crystal  space group  case  method  remark  result  lab value
PdNi2  P-3m1  (10-10) surface, 4.6 Å film  DFT-PBE  -  spin polarization near the Fermi level -80.01 %  -
ScAlN2  R-3m  (10-10) surface, 3.5 Å film  DFT-PBE  -  ionization energy 4.37 eV  -
Si4Ge3C  P-43m  Mg substituting for Si, 1 in 16  DFT-PBE  -  density of electronic states g(E) within roughly 0.4 eV on either side of the Fermi level 0.202 states/eV per atom  -
TaMoSe4  P-6m2  neutral Se vacancy (next to 3 Ta), 24-atom cell  DFT (LDA)  doubtful  density of electronic states g(E) within roughly 0.4 eV on either side of the Fermi level 0.347 states/eV per atom  -
gamma-CuBr  F-43m  (110) surface, 10.1 Å film  DFT-PBE  -  calculated energy gap 1.02 eV  bulk CuBr (zinc blende, F-43m): band gap 3.07 eV (0 K, direct)
(100) InSc2YN4 surface  #119  11.7 Å film  DFT-PBE  -  surface energy σ 0.90 J/m²  -
AuCu2Sn3  Cm  -  PET-OMat-S (machine-learned potential)  -  bulk modulus B0 72 GPa  -
AgI-IV  -  freestanding sheet, 1 layer  DFT-HSE06  -  calculated energy gap 3.12 eV  bulk AgI (P63mc): band gap 2.8 eV
CdBr2  -  V_Br (q = 0) center in a sheet, 36-atom cell  DFT-PBEsol  doubtful: a missing or small moment may come from starting with too little spin, or none  calculated largest gap near EF 2.649 eV; calculated energy gap between occupied and unoccupied states 0.000 eV  -
Ga3PAsSb  P3m1  Bi substituting for Sb, 1 in 4  PET-MAD-S 1.6 (machine-learned potential)  -  energy of substitution 0.65 eV  -
(100) Cu2CeGe2 surface  #139  4.2 Å film  DFT-PBE  -  magnetization M 0.17 μB/atom  -
MgInAlO4  R3m  -  DFT-PBEsol  -  cell length a 3.284 Å; unit cell dimension c 25.16 Å  -
Ni  Fm-3m  (001) surface, 5.2 Å film  DFT-PBE  -  density of electronic states g(E) within roughly 0.2 eV on either side of the Fermi level 1.585 states/eV per atom; spin polarization near the Fermi level -78.02 %; highest spin magnetic moment among all atomic sites 0.782 μB  -
CdLiO2  #166  -  DFT-PBEsol  -  average volume per atom 10.8 Å3/atom  -
(110) RuVSi surface  #216  8.0 Å film  DFT-PBEsol  -  vacuum work function 4.26 eV  -
(010) PbSi2Ge3 surface  #44  18.4 Å film  AM05  doubtful: it includes the strain energy of another functional's geometry  surface energy σ 0.95 J/m²  -
ordered Sn0.5Si0.125Ge0.375  #156  B_Si center, under +3% of biaxial strain in the (0001) plane (on the ordered crystal's own axes), 1 in 4  DFT-PBEsol  -  density of electronic states g(E) within roughly 0.4 eV on either side of the Fermi level 0.167 states/eV per atom  -
cubic SrF2  #225  -  PBEsol+D3(BJ)  -  formation energy from the elements -4.22 eV atom⁻¹  formation enthalpy -1214.6 kJ/mol (298 K)
(111) CaF2-type Al2Pt surface  -  10.2 Å film  DFT-PBEsol  -  density of electronic states g(E) within roughly 0.2 eV on either side of the Fermi level 0.417 states/eV per atom  -
thiospinel FeCr4CuS8  -  P_S center (next to 3 Cr and 1 Cu), 6.25% P  DFT (LDA)  not the ground state  density of electronic states g(E) within roughly 0.4 eV on either side of the Fermi level 0.653 states/eV per atom; spin polarization near the Fermi level -7.94 %; cell spin magnetic moment 26.72 μB; highest spin magnetic moment among all atomic sites 2.833 μB  -
Sc2Ta2Al3  Cmmm  neutral Ta-on-Sc antisite, 28-atom cell, from the pure elements  DFT-PBEsol  -  ΔEf 0.52 eV  -
Sc2CO  #166  V_Sc (q = 0) center, 28-atom cell, from the pure elements  DFT-r2SCAN  -  ΔEf 7.30 eV  -
AuCu3-type YSn3  Pm-3m  (111) surface, 13.4 Å film  PET-OMAD-S (machine-learned potential)  -  surface energy σ 0.48 J/m²  -
ordered Mg0.5Zn0.5O  #123  -  PBEsol+D3(BJ)  -  average volume per atom 9.4 Å3/atom  -
(010) NiCoGe2 surface  #31  5.3 Å film  DFT-r2SCAN  -  vacuum work function 4.75 eV  -
ordered CdSe0.5S0.5  #31  -  revPBE+D3  -  calculated energy gap 1.12 eV  -
(11-20) B2NP surface  #160  5.8 Å film  DFT-PBE  -  mean NN distance 1.577 Å; height difference between the highest and lowest nuclei in the film 5.480 Å; shortest nearest-neighbor distance 1.436 Å  -
(010) ordered CoP0.5As0.5 surface  #31  10.4 Å film  SevenNet-l3i5 (machine-learned potential)  -  surface energy σ 1.43 J/m²  -
(111) SnF2 surface  #225  6.7 Å film  HSE06@PBE  -  calculated minimum vertical band gap 5.150 eV  -
YLa5O9  #156  V_O (q = 0) center (site 2 of 9), 45-atom cell, from the pure elements  DFT-PBEsol  -  ΔEf 6.48 eV  -
ordered AlP0.6Sb0.4  #119  V_Sb (q = 0) center, 30-atom cell  DFT-PBEsol  doubtful: the moment doesn't fit the electron count, so bands are partly filled on this k-mesh  cell spin magnetic moment 0.738 μB; highest spin magnetic moment among all atomic sites 0.028 μB  -
AlIn4P4As  #8  -  DFT-r2SCAN  -  formation energy from the elements -0.43 eV atom⁻¹  -